Calculated properties

PBEsol run on cubic KSnI3 finished: formation energy per atom = -1.02 eV per atom
BLYP run on orthorhombic vanadium tungsten silicide (VW3Si4) [Pmm2] (remark: doubtful: it includes the strain energy of another functional's geometry) finished: formation energy per atom = 0.14 eV per atom
PBEsol run on GeTe [P63/mmc] finished: formation energy per atom = -0.07 eV per atom; vs measured: GeTe (R3m): formation enthalpy = -49.6 kJ/mol (at 298 K)
MACE-MPA-0+D3(BJ) (machine-learned potential) run on Zn4OSe3 [R3m] finished: formation energy per atom = -0.77 eV per atom